Simulation summary

PBEsol run on CsMn2P2 (cesium manganese phosphide) (I4/mmm) (remark: doubtful: the run may have ended in a false, metastable or unconverged electronic or spin state) finished: lattice constant a = 3.749 Å, lattice constant c = 14.48 Å, density = 4.972 g/cm³, mean distance to the nearest neighbour = 2.510 Å [experiment: a = 4.095, c = 14.204 Å (298 K, X-ray powder diffraction)]
PBEsol run on HgBa2CuO4 (mercury barium copper oxide) (P4/mmm) finished: lattice constant a = 3.871 Å, lattice constant c = 9.626 Å, density = 6.938 g/cm³, mean distance to the nearest neighbour = 2.150 Å [experiment: a = 3.885, c = 9.526 Å]
PBEsol run on Sr2HfSnO6 (strontium hafnium tin oxide) (I4/m), +1.5% (001) biaxial strain finished: lattice constant a = 5.784 Å, lattice constant c = 8.151 Å, density = 6.924 g/cm³, mean distance to the nearest neighbour = 2.171 Å, shortest distance from Hf to its first shell of neighbours = 2.038 Å, longest distance from Hf to its first shell of neighbours = 2.078 Å
PBE run on La2ScAlO6 (lanthanum scandium aluminum oxide) (P4/mmm), at p = 3 GPa finished: lattice constant a = 3.951 Å, lattice constant c = 7.765 Å, density = 6.106 g/cm³, mean distance to the nearest neighbour = 2.078 Å, shortest distance from Al to its first shell of neighbours = 1.818 Å, longest distance from Al to its first shell of neighbours = 1.976 Å